Computed values

Ag₂Cu₃Pt [P2/m] by EAM (force field) (remark: without LO-TO splitting) -> highest zone-center phonon frequency 238 cm⁻¹
MoPt₅ [Cmmm] by SevenNet-0 (machine-learned potential) (remark: without LO-TO splitting) -> highest zone-center phonon frequency 149 cm⁻¹
Hf₃Te₂ [I4/mmm], +3% uniaxial strain parallel to [100] by rVV10 (remark: without LO-TO splitting) -> highest zone-center phonon frequency 165 cm⁻¹
In₂Pd [Fm-3m] by SevenNet-l3i5 (machine-learned potential) (remark: without LO-TO splitting) -> highest zone-center phonon frequency 124 cm⁻¹
AgAsCdS₄ [I-4] by MACE-MPA-0 (machine-learned potential) (remark: without LO-TO splitting) -> highest zone-center phonon frequency 347 cm⁻¹
BeAg2TiS4 [I-42m], -3% uniaxial strain along [100] by r²SCAN (remark: without LO-TO splitting) -> highest zone-center phonon frequency 482 cm⁻¹
AlBaPdZn [R3m] by PET-OMat-S (machine-learned potential) (remark: without LO-TO splitting) -> highest zone-center phonon frequency 264 cm⁻¹
Ni₄PtZr [F-43m], pressure: 5 GPa by r²SCAN (remark: without LO-TO splitting) -> highest zone-center phonon frequency 393 cm⁻¹
Cu₄Ti₃ [I4/mmm], +0.5% uniaxial strain parallel to [001] by MACE-MPA-0 (machine-learned potential) (remark: without LO-TO splitting) -> highest zone-center phonon frequency 284 cm⁻¹
β-cristobalite O₂Si [I-42d] by GGA-PBEsol (remark: without LO-TO splitting) -> highest zone-center phonon frequency 1110 cm⁻¹ [experimental value: O2Si (rutile (stishovite), P42/mnm): highest zone-centre phonon 967 cm⁻¹ (Raman scattering)]
AlInGa2As3Sb [Amm2], +3% biaxial strain in the (001) plane by PET-MAD-S 1.6 (machine-learned potential) (remark: without LO-TO splitting) -> highest zone-center phonon frequency 309 cm⁻¹
Co2AlSi2 [P-3m1] by GGA-PBEsol (remark: without LO-TO splitting) -> highest zone-center phonon frequency 438 cm⁻¹
GaSbSe₂Te [Cm] by rVV10 (remark: without LO-TO splitting) -> highest zone-center phonon frequency 192 cm⁻¹
LiTiNO [Pmmn] by GGA-PBEsol (remark: without LO-TO splitting) -> highest zone-center phonon frequency 639 cm⁻¹
Zr3CuAu2Ga3Sn3 [P-1], -3% biaxial strain in the (010) plane by GGA-PBEsol (remark: without LO-TO splitting) -> highest zone-center phonon frequency 243 cm⁻¹
ScIn2AlN4 [Cmmm] by SevenNet-0 (machine-learned potential) (remark: without LO-TO splitting) -> highest zone-center phonon frequency 632 cm⁻¹
InO₄Rb₂Tl [P2/m], -1% (010) biaxial strain by GGA-PBEsol (remark: without LO-TO splitting) -> highest zone-center phonon frequency 454 cm⁻¹
K₂PtTe₂ [Immm] by GGA-PBEsol (remark: without LO-TO splitting) -> highest zone-center phonon frequency 188 cm⁻¹
hexagonal perovskite Ba₅Nb₄O₁₅ by r²SCAN (remark: without LO-TO splitting) -> highest zone-center phonon frequency 849 cm⁻¹
AlLiS₂ [R-3m] by r2SCAN+D4 (remark: without LO-TO splitting) -> highest zone-center phonon frequency 620 cm⁻¹
ZrCu2 [Cmcm] by r²SCAN (remark: without LO-TO splitting) -> highest zone-center phonon frequency 205 cm⁻¹
ordered Cd₀.₂₅Zn₀.₇₅O [P-4m2], -0.5% uniaxial strain parallel to [001] by r²SCAN (remark: without LO-TO splitting) -> highest zone-center phonon frequency 537 cm⁻¹
MnO₆Pb₂Te [Fm-3m] by GGA-PBEsol (remark: not the ground state; doubtful: the k-mesh, or the interpolation on it, may be too coarse; without LO-TO splitting) -> highest zone-center phonon frequency 579 cm⁻¹
TaNbNi2 [P4/mmm] by PET-OMat-S (machine-learned potential) (remark: without LO-TO splitting) -> highest zone-center phonon frequency 249 cm⁻¹